First-principles data

## C16 Zr2Ni
HSE06 results
V/N: 18.4 Å³/atom
experiment: volume = 18.32 Å³/atom (diffraction)

## Cs3Bi2I6Cl3 (P-3m1), on the r2SCAN+rVV10 structure
G₀W₀@HSE06 results
theoretical band-gap energy: 3.56 eV
experiment: band gap = 2.07 eV

## AlBr3 (P21/c)
r²SCAN-L results
V/N: 34.3 Å³/atom
experiment: volume = 33.86 Å³/atom (diffraction)

## yttrium iron garnet (Y3Fe5O12)
r²SCANh results
Fe spin moment: 3.97 μB
experiment: ordered moment = 3.75 μB (garnet, for Fe, octahedral (a) site, polarized neutron diffraction)